Calculated properties

With GW (G0W0 from PBE), we obtain for ordered In₀.₅Ga₀.₅P₀.₅As₀.₅ (space group P3m1, trigonal) (-3% uniaxial strain along [0001]) a computed minimum direct band gap of 0.578 eV.
With GW (G0W0 from PBEsol), we obtain for ordered Hf₀.₅Zr₀.₅O₂ (space group P4̄m2, tetragonal) (+3.38% shear strain between [110] and [001]) a computed minimum direct band gap of 6.062 eV.
Calculations on γ-Ge₃N₄ (space group Fd3̄m, cubic) with DFT (LDA) yield a computed minimum direct band gap of 2.079 eV.
Calculations on MgZnGa4O8 (space group F-43m) with WC yield a computed minimum direct band gap of 2.708 eV. Experimentally, Zn0.5Mg0.5Ga2O4 (alloy, spinel, Fd-3m) has an optical gap of 4.75 eV (single crystal, optical absorption).
Calculations on ordered Sn₀.₅Si₀.₅Se₂ (space group C2, monoclinic) with DFT (LDA) yield a computed minimum direct band gap of 0.961 eV.
Calculations on 4H-SiC with DFT-PBEsol yield a computed minimum direct band gap of 3.234 eV. As measured, SiC (3C, F-43m) has a smallest direct gap of 6.0 eV (298 K).
Calculations on ZrNCl (space group R3̄m, rhombohedral) with r2SCAN+D3(BJ) yield a computed minimum direct band gap of 2.459 eV. When ZrNCl (R-3m) is measured, the smallest direct gap is 3.4 eV (at an unstated temperature, by optical absorption).
Calculations on TaScO₄ (space group P4̄m2, tetragonal) with DFT-PBE yield a computed minimum direct band gap of 2.933 eV.
Calculations on Hf3PtS8 (space group P2/m) with DFT (LDA) yield a computed minimum direct band gap of 0.922 eV.
Calculations on CdTe (+2% biaxial strain in the (111) plane) with B3LYP yield a computed minimum direct band gap of 1.470 eV. When unstrained CdTe (β, F-43m) is measured, the band gap is 1.44 eV (300 K).
Calculations on ZnCdMg₄O₆ (space group P2/m, monoclinic) with HSE06@PBE yield a computed minimum direct band gap of 4.465 eV.
With HSEsol, we obtain for NaLiSe2 (space group P63/mmc) a computed minimum direct band gap of 1.374 eV.
With PBE+D3(BJ), we obtain for GaP (at 4 GPa) a computed minimum direct band gap of 2.078 eV. As measured, GaP (F-43m) at ambient pressure has a smallest direct gap of 2.9 eV (0 K).
With DFT (LDA), we obtain for Ba₂F₂ClI (space group P4mm, tetragonal) a computed minimum direct band gap of 4.537 eV.
With WC, we obtain for fluorite TiO₂ (space group Fm3̄m, cubic) a computed minimum direct band gap of 1.755 eV. Experiment gives TiO2 (anatase, I41/amd) a smallest direct gap of 3.98 eV (experiment quoted from earlier work).
With HSE06@PBE, we obtain for ordered CsPbBr₁.₅Cl₁.₅ (space group R3̄m, rhombohedral) a computed minimum direct band gap of 2.249 eV. In experiments on CsPbBr1.5Cl1.5 (alloy, Pnma), the band gap is 2.72 eV.
Calculations on CuRb₂SbCl₆ (space group P3̄m1, trigonal) (at 6 GPa) with DFT-PBE yield a computed minimum direct band gap of 1.705 eV.
With PBEsol+D3(BJ), we obtain for SiO2 (space group Fd-3m) (-1% biaxial strain in the (110) plane) a computed minimum direct band gap of 5.468 eV. In the lab, unstrained SiO2 (P42/mnm) shows an optical gap of 8.75 eV (single crystal, 290 K, optical absorption threshold).
Calculations on ordered Mg₀.₇₅Hg₀.₂₅S₀.₂₅Te₀.₇₅ (space group Pmm2, orthorhombic) with DFT-PBE yield a computed minimum direct band gap of 1.161 eV.
With PBE+D3(BJ), we obtain for β-Si₃N₄ (started as P63/m) a computed minimum direct band gap of 4.521 eV. In the lab, Si3N4 (Fd-3m) shows a band gap of 5.05 eV.
Calculations on Cd₂SeSO₆ (space group Pm, monoclinic) (on the lattice of Pb2SeSO6) with HSE06@PBE yield a computed minimum direct band gap of 3.785 eV.
With PBE0, we obtain for wurtzite BP a computed minimum direct band gap of 4.389 eV. In experiments on BP (F-43m), the smallest direct gap is 4.25 eV (film, photo- and electroreflectance).
Calculations on B₂Te₅ (space group I4/m, tetragonal) with revPBE yield a computed minimum direct band gap of 0.947 eV.
Calculations on LuLaO₃ (space group P3m1, trigonal) with DFT-HSE06 yield a computed minimum direct band gap of 6.115 eV. Experimentally, LuLaO3 (Pnma) has an optical gap of 5.6 eV (at an unstated temperature, on a single crystal).